Compound & Symmetry & System & Theory & Calculated bandgap [eV] & expt. \\
\hline
TlSnBi & P3m1 & - & WC & 0.00 & - \\
LaCaSe₂ & P4/mmm & - & vdW-DF-cx & 0.00 & - \\
Cd₃La & Fm-3m & - & DFT-HSE06 & 0.00 & - \\
ZrHfO₄ & Pm & m/n superlattice, m = 3, n = 3 & HLE17 & 4.05 & - \\
In₄AuAg & P4/nbm & m/n superlattice, m = 1, n = 1 & DFT-r2SCAN & 0.00 & - \\
Ag₂SiSTe₂ & Cmc2₁ & - & GW (G0W0@r2SCAN) & 1.41 & - \\
TiS₂ & I-42d & - & DFT-HSE06 & 2.27 & TiS2 (P-3m1): band gap = 0.3 eV (give or take 0.1, an indirect gap, at an unstated temperature, by angle-resolved photoemission, on a nearly stoichiometric sample) \\
Ga₂AlIr₂Y₂ & Cm & - & DFT-HSE06 & 0.00 & - \\